First-principles data

Q: What does DFT-HSE06 give for a (100) slab of PdAu2In (space group No. 119) (10.3 Å slab) (remark: doubtful: it includes the strain energy of another functional's geometry)?
A: The E_surf is 1.05 J m-2.

Task: estimate the EV93 result for the neutral S vacancy (V_{S}) (site 4 of 7) in Hf3ZrS7Se (space group No. 156) (36-atom simulation cell).
Answer: calculated maximum gap around the Fermi energy 0.666 eV and calculated E_gap (HOMO-LUMO) 0.000 eV

Q: What does DFT-r2SCAN give for MgZnHf4O10 (space group Amm2)?
A: The ΔEf is -3.47 eV atom⁻¹.

Q: What does DFT-HSE06 give for Sb substituting for Ge in Zr4Ni7Ge6 (space group Im-3m) (1 in 12)?
A: The DOS near EF (about ±0.4 eV) is 0.604 states/eV per atom.

Task: estimate the HSE06+D3(BJ) result for the neutral O vacancy (V_{O}) (site 1 of 9) in MgC5P2H16O9Cl2 (space group No. 2) (70-atom cell, μi = μi(pure element)) (remark: doubtful: it includes the strain energy of another functional's geometry).
Answer: formation enthalpy 3.55 eV

Q: What does DFT-r2SCAN give for a (110) slab of Heusler UNi2In (4.5 Å slab) (remark: doubtful: the reference from which the result counts may be unsound)?
A: The E_surf is 0.90 J m-2.

Q: What does DFT-HSE06 give for Y6Si2SbTe3 (space group No. 2)?
A: The DOS near EF (about ±0.4 eV) is 0.203 states/eV per atom.

Task: estimate the DFT-HSE06 result for Ca3ZnN (space group No. 221).
Answer: K0 49 GPa

Q: What does optB88-vdW give for a F substitutional on N (F_{N}) in CuPN2 (space group No. 122) (1-in-16 replacement) (remark: doubtful: it includes the strain energy of another functional's geometry)?
A: The substitution energy is 0.19 eV.

Task: estimate the DFT-r2SCAN result for the (110) surface of TiRuFeGe (space group F-43m) (10.4 Å film) (remark: doubtful: the cells may be in different spin or electronic states, so their differences needn't come from the stated change).
Answer: avg. NN distance rNN 2.492 Å and separation of the closest pair of atoms 2.396 Å

Task: estimate the r2SCAN+SOC result for Zn substituting for Nb (5-fold site) in γ-Nb4N3 (space group I4/mmm) (1 in 20) (remark: doubtful: it includes the strain energy of another functional's geometry).
Answer: substitution energy 2.11 eV

Task: estimate the DFT-HSE06 result for Cd substituting for Ag in AuAgF6 (space group P312) (1 in 6).
Answer: substitution energy -1.82 eV

Task: estimate the MS-PBEl result for the neutral As vacancy (V_{As}) (site 1 of 5) in Ga4B2As5Sb (space group No. 156) (36-atom cell, μi = μi(pure element)) (remark: doubtful: it includes the strain energy of another functional's geometry).
Answer: formation enthalpy 3.78 eV

Task: estimate the DFT-r2SCAN result for a neutral Cs vacancy in Cs2ZnF5 (space group P4/mmm) (32-atom cell) (remark: doubtful: the average over energy may be far from the value at the Fermi level itself, and can even change the other way).
Answer: DOS near EF (about ±0.4 eV) 0.572 states/eV per atom

Q: What does DFT-r2SCAN give for neutral Ga on the Sc site (Ga_{Sc}) in Sc3GaO (space group No. 221) (40-atom simulation cell)?
A: The DOS near EF (about ±0.4 eV) is 0.614 states/eV per atom.

Q: What does MACE-MPA-0 (machine-learned potential) give for N substituting for B in AlB2-type VB2 (space group P6/mmm) (1 in 16)?
A: The substitution energy is 1.84 eV.

Q: What does DFT (LDA) give for a (10-10) slab of Hf2As (space group No. 189) (12.5 Å slab) (remark: doubtful: it includes the strain energy of another functional's geometry)?
A: The E_surf is 1.73 J m-2.

Q: What does WC give for a (11-20) film of Ga4BP4Sb (about 8 Å thick (on the ordered crystal's own axes))?
A: The calculated minimum vertical band gap is 0.650 eV.

Task: estimate the r2SCAN-L result for Nb4VIr5 (space group No. 123).
Answer: calculated bandgap 0.00 eV

Q: What does LAK give for magnesium metagermanate ilmenite?
A: The 589 nm reflectivity is 8.177 %, the refractive index at 589 nm is 1.801, the k at 589 nm is 0.000, the refractive index at 193 nm is 2.094 and the k at 193 nm is 0.231.
When MgGeO3 (phase not stated) is measured, the refractive index is 1.741 (at 589 nm, least principal value).

Q: What does GAM give for Rb4K4Ag4AsP3 (space group No. 8)?
A: The harmonic mean of the directional hole effective masses is 2.507 m_e.

Task: estimate the mTASK result for iron monoboride (space group No. 63).
Answer: DOS near EF (about ±0.4 eV) 0.400 states/eV per atom, degree of spin polarisation around EF -38.52 % and largest local spin magnetic moment μ_spin 2.311 μ_B
As measured, FeB (Pnma) has an ordered moment of 1.1 μB (for Fe, 4 K, magnetisation).

Task: estimate the DFT-PBEsol result for a (100) slab of CaRu2GeAs (space group No. 107) (6.3 Å slab).
Answer: electron work function 4.27 eV

Q: What does HSE06+D3 give for an isolated sheet of SiSTe (space group No. 14) (1L)?
A: The calculated minimum vertical band gap is 3.039 eV.

Q: What does DFT-r2SCAN give for neutral Ga on the Y site (Ga_{Y}) in YGa3 (space group No. 221) (32-atom simulation cell)?
A: The mean radial shift ⟨Δr⟩ of the defect's first neighbours (negative if inward) is -0.092 Å and the greatest distance moved by any host atom is 0.092 Å.

Task: estimate the PET-OMat-S (machine-learned potential) result for CaY2Au2CuIn3 (space group No. 38).
Answer: Hill shear modulus 36.23 GPa, aggregate Young's modulus Y (VRH) 92.54 GPa, isotropic Poisson ratio (VRH) 0.277, polycrystalline longitudinal sound velocity 3.763 km/s, S-wave velocity of the polycrystalline material 2.089 km/s and Debye temperature from elastic wave velocities 244.8 K

Q: What does DFT-r2SCAN give for neutral Sc on the Sb site (Sc_{Sb}) in ScPd5Sb (space group No. 123) (28-atom simulation cell)?
A: The mean radial shift ⟨Δr⟩ of the defect's first neighbours (negative if inward) is 0.005 Å and the greatest distance moved by any host atom is 0.029 Å.

Q: What does DFT-HSE06 give for a S substitutional on N (S_{N}) (next to 3 Nb and 3 Ti) in ZrTiNb2N4 (space group No. 156) (1-in-16 replacement)?
A: The DOS near EF (about ±0.4 eV) is 0.208 states/eV per atom.

Q: What does DFT-HSE06 give for the neutral Sb vacancy (V_{Sb}) (site 1 of 4) in In2AlPSb2 (space group No. 156) (48-atom simulation cell)?
A: The calculated E_gap (HOMO-LUMO) is 0.000 eV, the total magnetization of the cell is 0.997 μ_B and the largest local spin magnetic moment μ_spin is 0.063 μ_B.

Q: What does vdW-DF-cx give for InGaAlP3 (space group No. 9)?
A: The calculated maximum gap around the Fermi energy is 1.588 eV and the calculated E_gap (HOMO-LUMO) is 1.588 eV.

Q: What does DFT-HSE06 give for a (100) slab of KTlS (space group No. 11) (5.6 Å slab)?
A: The avg. NN distance rNN is 2.956 Å, the film thickness (nucleus to nucleus) is 3.168 Å and the separation of the closest pair of atoms is 2.883 Å.

Q: What does DFT-PBEsol give for the (010) surface of TiSi3C4 (space group Cm) (6.3 Å film)?
A: The E_surf is 2.26 J m-2.